First-principles data

* cubic AsLi12Sb3 (Pm-3m): PBEsol hole mass (harmonic mean over directions) 0.288 m_e, shear modulus (Hill average) 29.55 GPa, Young's modulus (Hill average) 69.40 GPa, highest zone-centre vibration of the computed cell 419.6 cm⁻¹, energy of mixing from Li3Sb and Li3As in the Fm-3m structure 7.053 meV/atom, Poisson's ratio (Hill average) 0.174
* tetragonal AlCa3FO4 (I4/mcm): r²SCAN (remark: without LO-TO splitting) highest zone-center phonon 795 cm-1
* trigonal GeSe (germanium selenide) (P3m1), in the GeS lattice: r²SCAN+rVV10 calculated band gap 0.00 eV [expt.: unstrained GeSe (Pnma): band gap = 1.0 eV (single crystal, optical absorption)]
* trigonal MoS3SnTe (P3m1): PBEsol (remark: doubtful) density of states within about 0.2 eV of the Fermi level 0.335 states/eV per atom
* NbVO5 (Ama2): r²SCAN+D3(BJ)-ATM (remark: without LO-TO splitting) highest zone-center phonon 1058 cm-1
* trigonal Sc2Sn2Te5 (P-3m1): mBEEF (remark: doubtful: it includes the strain energy of another functional's geometry) formation energy -0.80 eV/atom
* δ-AuSn (P63/mmc), +1% uniaxial strain along [11-20]: r²SCAN (remark: doubtful: the k-mesh, or the interpolation on it, may be too coarse) energy relative to the unstrained cell 0.071 meV/atom, uniaxial stress, positive in tension 0.256 GPa
* HfSe (I41md), on the lattice of HfS: r²SCAN lowest optical phonon at the zone centre (negative if imaginary) 128.1 cm⁻¹